Calculated properties

- SmAg₃Te₃ [R-3, #148]: r2SCAN+rVV10 atomic volume 27 Å^3/atom
- Sr₁₆GeV₇O₃₂ [P-1, #2]: r2SCAN+U (remark: the magnetic order is undecided) largest local moment 0.78 μ_B, saturation magnetization 0.02 T, energy advantage of parallel spin alignment over the best alternative arrangement -5 meV per magnetic atom
- Sc5HfN4 [C2/m], interstitial F: r2SCAN binding energy of a single interstitial F atom 5.35 eV, change in cell volume induced by one extra fluorine atom -0.2 Å³, change in the cell's net magnetic moment due to a single fluorine interstitial 0.00 μ_B
- LaGaSe₂ [P2₁/m, #11]: r2SCAN formation energy per atom -1.6 eV per atom
- CrB₄ [Pnnm, #58]: r2SCAN+rVV10 shear elastic modulus 282 GPa, modulus of elasticity 637 GPa
- Sc₃GaO₆ [R-3, #148]: r2SCAN+rVV10 electron effective mass for density of states calculations 6.33 mₑ, hole density-of-states effective mass 7.28 mₑ, minimum CB to CB+1 separation ΔE_min around the CBM 0.11 eV, lightest principal electron mass 3.57 mₑ, m*e along the heaviest axis 3.73 mₑ, abs(Ec↑ − Ec↓) 0.00 eV
- HfMn₂ [P6₃/mmc, #194]: r2SCAN largest local moment 3.19 μ_B, saturation magnetization 0.00 T, spin polarization ratio at the Fermi energy (absolute value) 0.00 %, energy advantage of parallel spin alignment over the best alternative arrangement -199 meV per magnetic atom
- Hg₂CdTe₂S [Cmc2₁, #36], interstitial Cu (Cuᵢ): a hydrogen-like model (on r2SCAN+rVV10's band mass) (remark: a hydrogen-like estimate) donor transition level below the conduction band minimum 0.00 eV, depth of the defect's deepest level from the nearer band edge 0.00 eV
- Na2Al2O(BO3)2 [P-31c]: r2SCAN atomic volume 12 Å^3/atom [measured: volume 11.78 Å³/atom (diffraction)]
- CaSi₇P₁₀ [P1, #1]: r2SCAN crystallographic density Dx 2.49 g cm⁻³, formation energy ΔEcp relative to the most competing phases 23 meV per atom, cohesive energy 4.12 eV per atom
- YRu₂ [P6₃/mmc, #194]: r2SCAN+rVV10 atomic volume 17 Å^3/atom
- Nb₂Pd₃Se₈ [Pbam, #55], (110) surface: r2SCAN+rVV10 specific surface energy 0.3 J m-2